First-principles data

r2SCAN predicts that an arsenic substitutional on silicon (AsSi) in Ca2Pd3Si (space group R-3m, no. 166) (1 of 4 replaced) has a N(E) within ~0.4 eV of EF of 0.363 states/eV per atom.
TASK gives SrPdNiSb2 (100) (space group P4/nmm, no. 129) (9.0 Å thick film) a theoretical Eg of 0.00 eV.
PET-OMat-S (machine-learned potential) predicts that the (110) surface of Mo3Cr4 (space group I4/mmm) (10.5 Å film) has a surface energy γ of 2.80 J/m2.
PBEsol+SOC predicts that Fe4Pt4Ni (100) (space group I4/mmm, no. 139) (4.0 Å thick film) has a surface energy γ of 2.56 J/m2.
r2SCAN+SOC gives ScZrP2 (11-20) (space group R-3m, no. 166) (5.5 Å thick film) a N(E) within ~0.2 eV of EF of 0.356 states/eV per atom.
r2SCAN predicts that MgGa2GeN4 (100) (space group I-42m, no. 121) (9.2 Å thick film) has a surface energy γ of 3.32 J/m2.
r2SCAN gives a manganese substitutional on antimony (MnSb) in famatinite Cu3SbS4 (space group I-42m, no. 121) (1 of 4 replaced) a cell length a of 5.337 angstrom, a lattice parameter c of 10.65 angstrom, an avg. dopant–NN distance (4 neighbors) of 2.299 angstrom and a volume change per atom of -2.054 %.
r2SCAN predicts that NbMo (111) (space group Fd-3m, no. 227) (11.1 Å thick film) has a workfunction of 3.89 eV.
SevenNet-0 (machine-learned potential) predicts that a neutral vacant selenium site (VSe) (site 8 of 8) in Ta3WSe8 (space group Cm, no. 8) (36-atom host supercell, chemical potentials taken from the elemental phases) (remark: doubtful: it includes the strain energy of another functional's geometry) has a defect formation energy of 2.21 eV.
HSE06 gives inverse perovskite Ba3GeO (001) (space group Pnma, no. 62) (14.9 Å thick film) a theoretical Eg of 0.39 eV. When bulk Ba3GeO (orthorhombic inverse perovskite, Pnma) is measured, the band gap is 0.58 eV (ceramic, 300 K, diffuse reflectance).
PBEsol+D3(BJ) predicts that KH2N (100) (space group P2_12_12, no. 18) (9.2 Å thick film) (remark: doubtful: it includes the strain energy of another functional's geometry) has a surface energy γ of 0.37 J/m2.
HSE06 gives the (010) surface of Mg3S2Se (space group Immm) (13.2 Å film) a CBM depth below vacuum of 2.61 eV.
HSE06 gives HfZrN2O (100) (space group I4mm, no. 107) (8.0 Å thick film) a mean NN distance of 1.998 angstrom, a z_max − z_min of the slab's atomic positions of 5.995 angstrom and a minimum nearest-neighbour distance of 1.944 angstrom.
r2SCAN+D3(BJ) gives a neutral vacant gold site (VAu) (site 3 of 7) in Au14CuGe (space group Amm2, no. 38) (32-atom host supercell, chemical potentials taken from the elemental phases) a defect formation energy of 0.33 eV.
r2SCAN gives Ba2Pd2SeS3 (space group Pm) an electron effective mass m* of 0.55 mₑ.
r2SCAN predicts that In2S3 (indium(III) sulfide) (space group Fddd, no. 70) has a theoretical Eg of 1.35 eV. Measurements on In2S3 (I41/amd) find a band gap of 2.1 eV.